## L12 TiPd3
WC results
compression modulus: 208 GPa

## Mg2SnPF3 in P4/mmm
SevenNet-l3i5 (machine-learned potential) results
compression modulus: 64 GPa

## Ga2O3 in R-3, on the lattice of Al2O3
CHGNet 0.3.0 (machine-learned potential) results
compression modulus: 304 GPa
measured: unstrained Ga2O3 (β, C2/m): bulk modulus 202 GPa

## HgMg2Te3 in P3m1
DFT (PBEsol) results
compression modulus: 38 GPa

## ZrSe2 in Pca21
rVV10 results
compression modulus: 73 GPa

## PtCu2Al2 in R3m
SevenNet-l3i5 (machine-learned potential) results
compression modulus: 149 GPa

## Tl2CrMnCl6 in P4/mmm
PET-OMat-S (machine-learned potential) results
compression modulus: 36 GPa

## AlB2-type ScB2 in P6/mmm
rev-vdW-DF2 results
compression modulus: 192 GPa
measured: bulk modulus 196 GPa (powder, high-pressure X-ray diffraction)